DFT results

With PBEsol, we obtain for the (100) surface of Ag5Cu3 (C2/m) (13.5 Å film) a surface energy of 1.36 J/m². Calculations on a C-on-P substitution (9-fold site) in hexagonal Co$_{6}$MgP$_{4}$ (P-6m2, no. 187) (1-in-12 replacement) with LDA yield an electronic density of states near the Fermi level (within about 0.4 eV) of 0.591 states/eV per atom. With r2SCAN, we obtain for rhombohedral AgBaPdZn (R3m, no. 160) a ΔH$_{f}$ of -0.42 eV atom⁻¹. Calculations on a freestanding sheet of orthorhombic In$_{2}$S$_{3}$ (Pbam, no. 55) (1 monolayer) with HISS (remark: doubtful) yield a CBM effective mass of 0.56 mₑ. Calculations on Pt2AgCu4 (R3m) with BEEF-vdW yield an electronic density of states near the Fermi level (within about 0.2 eV) of 0.354 states/eV per atom. With MS2, we obtain for a Nb-on-Cu substitution in C16 Al$_{2}$Cu (dopant: Nb, 25%) an electronic density of states near the Fermi level (within about 0.4 eV) of 0.404 states/eV per atom. With HSE03, we obtain for a neutral Ni-on-Pt antisite (next to 7 Al and 1 Ni) in orthorhombic Al$_{7}$CuNiPt$_{3}$ (Amm2, no. 38) (24-atom simulation cell) an electronic density of states near the Fermi level (within about 0.4 eV) of 0.310 states/eV per atom. Calculations on monoclinic Au$_{6}$In$_{2}$Sn(100) (C2/m, no. 12) (6.5 Å slab) with PBEsol yield an average nearest-neighbor distance of 2.727 Å, a height difference between the highest and lowest nuclei in the film of 5.504 Å and a shortest interatomic distance of 2.672 Å. Calculations on rhombohedral CoPd (R-3m, no. 166) with HSE06 (remark: doubtful: the cells may be in different spin or electronic states, so their differences needn't come from the stated change) yield an electronic density of states near the Fermi level (within about 0.2 eV) of 0.543 states/eV per atom, a degree of spin polarisation around E$_{F}$ of -61.30 % and a maximum local spin moment of 2.136 μB. As measured, CoPd (alloy, Fm-3m) has an ordered moment of 2 μB (for Co, neutron diffuse scattering). Calculations on a neutral Sb vacancy defect in rhombohedral LaSbTeY (R3m, no. 160) (28-atom simulation cell) with r2SCAN yield an electronic density of states near the Fermi level (within about 0.4 eV) of 0.500 states/eV per atom. With r2SCAN, we obtain for the (100) surface of La3Pd2Si2N3 (I4/mmm) (7.7 Å film) a surface energy of 1.22 J/m². With r2SCAN, we obtain for a Ni-on-W substitution in orthorhombic HfSiW (Pnma, no. 62) (1-in-8 replacement) a substitution energy of 0.33 eV. Calculations on a neutral Mn vacancy defect in trigonal GeI$_{6}$Mn$_{2}$ (P-31m, no. 162) (27-atom simulation cell) with r2SCAN+rVV10 (remark: not the ground state) yield a net spin magnetic moment per cell of 23 μB and a maximum local spin moment of 4.601 μB. Calculations on a neutral O vacancy defect (next to 2 Al and 1 Te) in orthorhombic Al$_{2}$CoO$_{8}$Te (Cmmm, no. 65) (24-atom simulation cell) with PBEsol+DMFT yield a maximum PM-phase persistent d-shell moment of 3.663 μB and a largest unscreened (instantaneous) d-shell local moment of 3.704 μB. With r2SCAN+D3(BJ)-ATM, we obtain for a Pd-on-Rh substitution in orthorhombic Ir$_{5}$Rh (Amm2, no. 38) (1-in-6 replacement) a substitution energy of 0.48 eV. Calculations on Y2Pd4GaGe3 (C222) with PBEsol yield an electronic density of states near the Fermi level (within about 0.4 eV) of 0.504 states/eV per atom.